In the lab, unstrained LaMn2Ge2 (I4/mmm) shows an ordered moment of 3 μB (for Mn, 2 K, neutron diffraction). According to DFT-PBEsol, LaMn<sub>2</sub>Ge<sub>2</sub> in I4/mmm, tetragonal (-4.5% biaxial (001) strain at constant perpendicular cell length) has a mean density of states in a window of roughly ±0.2 eV centred on E<sub>F</sub> of 0.640 states/eV per atom, a spin polarisation in the vicinity of the Fermi level of -11.27 % and a maximum site-projected spin moment of 2.000 Bohr magnetons. At the DFT-PBE level, GeSnC2 in R3m shows a mean density of states in a window of roughly ±0.2 eV centred on E<sub>F</sub> of 0.063 states/eV per atom. Measurements on unstrained YNiO3 (monoclinic perovskite, P21/c) find an ordered moment of 1.4 μB (for Ni, Ni2+ site of charge-disproportionated structure). At the DFT-PBE level, yttrium nickelate (YNiO<sub>3</sub>) in R-3c, rhombohedral (lattice parameters set to LaNiO<sub>3</sub> values) shows a mean density of states in a window of roughly ±0.2 eV centred on E<sub>F</sub> of 0.294 states/eV per atom, a spin polarisation in the vicinity of the Fermi level of -17.50 % and a maximum site-projected spin moment of 0.623 Bohr magnetons. At the SCAN level, Ba<sub>2</sub>TiVS<sub>6</sub> in P-3m1, trigonal (remark: doubtful) shows a mean density of states in a window of roughly ±0.2 eV centred on E<sub>F</sub> of 0.207 states/eV per atom. According to DFT-PBE, PbRu2SnO6 in P4/mmm has a mean density of states in a window of roughly ±0.2 eV centred on E<sub>F</sub> of 0.958 states/eV per atom. According to vdW-DF-cx, MnFeCo in P3m1 (+2.4% uniaxial strain along [11-20], other dimensions held) (remark: doubtful) has a mean density of states in a window of roughly ±0.2 eV centred on E<sub>F</sub> of 1.411 states/eV per atom, an avg. Fermi velocity v<sub>F</sub> of 2.840 10⁵ m/s, a spin polarisation in the vicinity of the Fermi level of -5.27 % and a maximum site-projected spin moment of 0.875 Bohr magnetons. Experiment gives Ni3Al (Pm-3m) an ordered moment of 0.075 μB (cubic Cu3Au type (L1_2), for Ni, magnetisation). According to DFT-PBE, gamma′-trinickel aluminide in Pm-3m, cubic has a mean density of states in a window of roughly ±0.2 eV centred on E<sub>F</sub> of 1.004 states/eV per atom, an avg. Fermi velocity v<sub>F</sub> of 2.243 10⁵ m/s, a spin polarisation in the vicinity of the Fermi level of -24.14 % and a maximum site-projected spin moment of 0.170 Bohr magnetons. According to RPBE, rock-salt titanium mononitride has a mean density of states in a window of roughly ±0.2 eV centred on E<sub>F</sub> of 0.439 states/eV per atom and an avg. Fermi velocity v<sub>F</sub> of 6.830 10⁵ m/s. At the revPBE level, NbRu in Pm-3m (on the lattice of ZrRu) shows a mean density of states in a window of roughly ±0.2 eV centred on E<sub>F</sub> of 1.756 states/eV per atom and an avg. Fermi velocity v<sub>F</sub> of 3.041 10⁵ m/s. At the DFT-PBEsol level, Co<sub>3</sub>Al in Immm, orthorhombic shows a mean density of states in a window of roughly ±0.2 eV centred on E<sub>F</sub> of 1.058 states/eV per atom, an avg. Fermi velocity v<sub>F</sub> of 2.636 10⁵ m/s, a spin polarisation in the vicinity of the Fermi level of -61.33 % and a maximum site-projected spin moment of 1.553 Bohr magnetons. According to DFT (LDA), ordered Al<sub>2</sub>Se<sub>1.5</sub>Te<sub>1.5</sub> in P2/m, monoclinic (+1.5% biaxial (001) strain at constant perpendicular cell length) has a mean density of states in a window of roughly ±0.2 eV centred on E<sub>F</sub> of 0.160 states/eV per atom. According to DFT-PBE, AlB2-type scandium diboride (at p = 6 GPa) has a mean density of states in a window of roughly ±0.2 eV centred on E<sub>F</sub> of 0.304 states/eV per atom, an avg. Fermi velocity v<sub>F</sub> of 6.055 10⁵ m/s, a directionally averaged bare plasma frequency of 5.641 eV, an ab-plane unscreened plasma frequency of 5.780 eV, a c-axis Drude plasma frequency of 5.352 eV and a (ρλ)_avg over directions of 9.793 10⁻¹⁶ Ω m². At the DFT-PBEsol level, hcp elemental silver (under uniaxial strain of +0.5% in the [0001] direction) shows a mean density of states in a window of roughly ±0.2 eV centred on E<sub>F</sub> of 0.296 states/eV per atom. At the DFT-PBEsol level, B2 TaW shows a mean density of states in a window of roughly ±0.2 eV centred on E<sub>F</sub> of 0.686 states/eV per atom, an avg. Fermi velocity v<sub>F</sub> of 7.104 10⁵ m/s and an energy relative to the Cmmm phase of -33.23 meV atom⁻¹. According to DFT-PBEsol, HfNb<sub>2</sub>N<sub>3</sub> in P-3m1, trigonal has a mean density of states in a window of roughly ±0.2 eV centred on E<sub>F</sub> of 0.414 states/eV per atom. According to WC, HgY in Pm-3m has a mean density of states in a window of roughly ±0.2 eV centred on E<sub>F</sub> of 1.032 states/eV per atom and an avg. Fermi velocity v<sub>F</sub> of 3.628 10⁵ m/s. Measurements on PtAl2 (Fm-3m) find a melting point of 1406 °C (CaF2 type). According to DFT-r2SCAN, fluorite-type PtAl2 in Fm-3m has a mean density of states in a window of roughly ±0.2 eV centred on E<sub>F</sub> of 0.376 states/eV per atom, an avg. Fermi velocity v<sub>F</sub> of 10.34 10⁵ m/s and a T<sub>m</sub> of 1809 K. At the DFT-r2SCAN level, PbSi<sub>3</sub> in P3m1, trigonal shows a mean density of states in a window of roughly ±0.2 eV centred on E<sub>F</sub> of 0.129 states/eV per atom. At the PBE+rVV10L level, AuNiSn2 in P-3m1 shows a mean density of states in a window of roughly ±0.2 eV centred on E<sub>F</sub> of 0.464 states/eV per atom and an avg. Fermi velocity v<sub>F</sub> of 7.208 10⁵ m/s. According to DFT-r2SCAN, Rb<sub>2</sub>PdAgF<sub>6</sub> in I4/mmm, tetragonal (under uniaxial strain of -1% in the [001] direction) has a mean density of states in a window of roughly ±0.2 eV centred on E<sub>F</sub> of 0.358 states/eV per atom, a strain energy per atom of 0.463 meV atom⁻¹ and an applied uniaxial stress (σ > 0 for tension) of -0.911 GPa. At the DFT-PBEsol level, PtNiGeSi in Pmn2<sub>1</sub>, orthorhombic shows a mean density of states in a window of roughly ±0.2 eV centred on E<sub>F</sub> of 0.282 states/eV per atom. According to DFT-PBE, IrAg in Cmmm (on the lattice of CoAg) has a mean density of states in a window of roughly ±0.2 eV centred on E<sub>F</sub> of 0.973 states/eV per atom and an avg. Fermi velocity v<sub>F</sub> of 4.213 10⁵ m/s. At the DFT-PBEsol level, V2O2Se in I41md (at 3 GPa) shows a mean density of states in a window of roughly ±0.2 eV centred on E<sub>F</sub> of 0.832 states/eV per atom, a spin polarisation in the vicinity of the Fermi level of 10.50 % and a maximum site-projected spin moment of 0.670 Bohr magnetons. At the DFT-r2SCAN level, L10 TiGa in P4/mmm shows a mean density of states in a window of roughly ±0.2 eV centred on E<sub>F</sub> of 0.623 states/eV per atom, an avg. Fermi velocity v<sub>F</sub> of 4.674 10⁵ m/s, an arithmetic mean of the Voigt and Reuss shear moduli of 79.04 GPa, a Young's modulus E in the Hill approximation of 196.6 GPa, a second-order elastic constant C<sub>11</sub> of 215.1 GPa and a second-order elastic constant C<sub>12</sub> of 71.89 GPa.